DFT results

1. double perovskite IrLa$_{2}$O$_{6}$Zn, P = 2.5 GPa: r2SCAN unit-cell parameter a 5.566 Å, cell length b 5.707 Å, c-axis length 9.599 Å, density 8.405 g cm⁻³, nearest-neighbor distance averaged over all atoms 2.099 Å, minimum first-shell distance around La 2.395 Å [observed: IrLa2O6Zn (P21/c): a = 5.59, b = 5.698 Å (powder XRD, on the paper's own axes)]
2. CuInNi$_{2}$Sb (space group #156): vdW-DF-cx enthalpy of formation 0.0 eV atom⁻¹
3. Ca$_{2}$InIrO$_{6}$ (space group #12), keeping the Sr$_{2}$IrInO$_{6}$ lattice: PBEsol nearest-neighbor distance averaged over all atoms 2.091 Å, ⟨d$_{NN}$⟩ (Ca site, 5-fold coordination) 2.409 Å
4. ZnRhF6 (space group P3): PBEsol enthalpy of formation -1.8 eV atom⁻¹
5. AgBiCa$_{2}$Se$_{4}$ (space group #10): optPBE-vdW enthalpy of formation -1.1 eV atom⁻¹
6. ordered HgS$_{0.2}$Te$_{0.8}$ (space group #44): PBEsol frequency of the lowest Γ-point optical mode (negative values denote imaginary frequencies) 17.88 cm^-1
7. H$_{6}$KMnNa (space group #129): HSE06 (remark: doubtful: it includes the strain energy of another functional's geometry) configurational energy (F$\bar{4}$3m ordering taken as zero) -9.365 meV atom⁻¹
8. beta-tungsten disilicide, under uniaxial strain of +1% in the [0001] direction: SCAN median energy of optical transitions 3.569 eV, strain energy 1.409 meV atom⁻¹, uniaxial stress (tension positive) 3.436 GPa
9. GeIn$_{4}$Sb$_{2}$Te (space group #121): PBEsol enthalpy of formation -0.1 eV atom⁻¹
10. AuHgY$_{4}$ (space group #123): r2SCAN (remark: without LO-TO splitting) highest phonon wavenumber at q = 0 (without LO–TO splitting) 143 cm^-1
11. B$_{4}$Co$_{2}$CrMg (space group #47): SevenNet-0 (machine-learned potential) incompressibility 240 GPa
12. SrSbAsO6 (space group P-31m): PBEsol electron band mass 0.50 m_0